At the r2SCAN+D3(BJ)-ATM level, monoclinic BiCl₄Cu (space group C2/m) (remark: doubtful) shows an electron effective mass of 0.72 mₑ.
At the DFT-PBEsol level, RuCo2NiSi8 (space group R3m) (-3% uniaxial strain along [0001]) shows a density of states within about 0.4 eV of the Fermi energy of 0.341 states/eV per atom.
At the HSE06@PBE level, monoclinic GeO₄Pb₃ (space group Cm) shows a calculated E_g (direct) of 2.546 eV.
According to PET-MAD-S 1.6 (machine-learned potential), trigonal AsGa₄N₃ (space group P3m1) (ε_[11̄00] = +1.5%, uniaxial) has a mean atomic volume of 13.8 Å^3/atom.
According to DFT-PBEsol, trigonal Cd₂SeTe₂Zn (space group P3m1) ((0001) in-plane biaxial strain of +1.5%) has a mean atomic volume of 30.6 Å^3/atom.
At the PBEsol0 level, Ce2SnO6 (space group P-3m1) shows a calculated band gap of 3.74 eV.
According to PBE+D3(BJ), WS2 (space group P63/mmc) has a lowest optical phonon frequency at Γ (imaginary shown as negative) of 30.16 cm^-1.
At the DFT-PBE level, SnAl4 (space group I4/mmm) (remark: doubtful) shows a density of states within about 0.2 eV of the Fermi energy of 0.394 states/eV per atom.
At the vdW-DF-cx level, Pd2Co2GeSi3 (space group Pm) shows a density of states within about 0.2 eV of the Fermi energy of 0.344 states/eV per atom.
According to DFT-PBEsol, cubic CdMg₃O₄ (space group Pm3̄m) ((001) in-plane biaxial strain of +1%) has a lowest optical phonon frequency at Γ (imaginary shown as negative) of 135.2 cm^-1, an average high-frequency dielectric constant of 3.981, a n_avg (long-wavelength limit, mean over directions) of 1.995 and an optical birefringence (extraordinary minus ordinary) of -0.008.
According to MACE-MPA-0 (machine-learned potential), Pb2TiSnO6 (space group Pmm2) has a lowest optical phonon frequency at Γ (imaginary shown as negative) of -156.8 cm^-1.
At the DFT (LDA) level, Cs2ClBr (space group P4/mmm) shows a mean atomic volume of 33.8 Å^3/atom.
According to rSCAN, aluminum nitride ((112̄0) in-plane biaxial strain of -1.5%) has a calculated band gap of 5.07 eV. Experiment gives unstrained AlN (wurtzite, P63mc) a band gap of 6.23 eV.
According to PET-OMat-S (machine-learned potential), monoclinic Al₈RbY (space group C2/m) has a mean atomic volume of 22.0 Å^3/atom.
At the DFT-PBEsol level, InGaNAs (space group P3m1) (-1.2% uniaxial strain along [11-20]) shows an avg. transverse strain ε_T of 0.380 %.
At the DFT-PBEsol level, PdSi (space group F-43m) (at 12 GPa) shows a lattice parameter a of 5.219 Å, a mass per unit volume of 6.285 g/cm3, an average distance from each atom to its closest neighbor of 2.260 Å and a ⟨d_NN⟩ (Pd site, 4-fold coordination) of 2.260 Å. Experimentally, PdSi (MnP type, Pnma) at ambient pressure has a density of 7.693 g/cm³ (X-ray density).
At the rev-vdW-DF2 level, orthorhombic SSe₃Sn₄ (space group Pmm2) shows a mean atomic volume of 26.8 Å^3/atom.
At the DFT-PBE level, hexagonal HfMoN₂ (space group P6̄m2) shows a heat of formation of -0.83 eV/atom.
At the PET-OMAD-S (machine-learned potential) level, monoclinic CuTi₂W₃ (space group C2) (under 3 GPa pressure) shows a mean atomic volume of 15.0 Å^3/atom.
At the PW91 level, tetragonal In₂N₅Sc₃ (space group I4/mmm) shows a heat of formation of -1.25 eV/atom.
According to PET-OMat-S (machine-learned potential), monoclinic B₄CoFe₃ (space group Pm) (ε_[010] = -1.5%, uniaxial) has a mean atomic volume of 7.9 Å^3/atom.
According to DFT-PBEsol, orthorhombic Co₂PdPt₃Si₃ (space group Amm2) (ε_[100] = +1.5%, uniaxial) has a longest Pd bond length in the first coordination shell of 2.383 Å and an avg. transverse strain ε_T of -0.586 %.
At the PBE+D4 level, In2NP (space group P3m1) shows a mean atomic volume of 20.6 Å^3/atom.
According to DFT-HSE06, rhombohedral AsSbSe₃ (space group R3m) (remark: doubtful: the step to a band edge, which was taken from another method's bands, may not hold here) has a calculated E_g (direct) of 0.361 eV.
According to revPBE+D3(BJ), tetragonal I₆PbRb₂Sn (space group P4/mmm) has a calculated band gap of 0.66 eV.
At the MACE-MPA-0+D3(BJ) (machine-learned potential) level, K2MnS2 (space group Ibam) shows a mean atomic volume of 26.8 Å^3/atom. In the lab, K2MnS2 (Ibam) shows a volume of 27.06 Å³/atom (diffraction).
According to PET-MAD-S 1.6 (machine-learned potential), rhombohedral silver indium telluride (space group R3m) has a heat of formation of -0.32 eV/atom. In the lab, AgInTe2 (I-42d) shows a formation enthalpy of -115.1 kJ/mol (powder, 298 K, solid-state EMF at 420-489 K).
At the DFT-r2SCAN level, orthorhombic Au₂P₂Si (space group Cmcm) (under 4.5 GPa pressure) shows a density of states within about 0.2 eV of the Fermi energy of 0.310 states/eV per atom.
At the RPBE level, hexagonal cadmium (space group P6/mmm) shows a density of states within about 0.2 eV of the Fermi energy of 0.415 states/eV per atom.
At the WC level, tetragonal Ba₂HfO₆Pb (space group P4/mmm) (remark: doubtful: it includes the strain energy of another functional's geometry) shows a heat of formation of -2.58 eV/atom.
According to DFT-PBEsol, rhombohedral silver niobate (space group R3̄) (in the unit cell of NaNbO₃) has an average distance from each atom to its closest neighbor of 1.987 Å and a ⟨d_NN⟩ (Ag site, 6-fold coordination) of 2.422 Å.
According to rSCAN, monoclinic Al₂GaLuO₆ (space group Cm) (remark: doubtful) has a directionally averaged hole effective mass (harmonic mean) of 3.315 mₑ.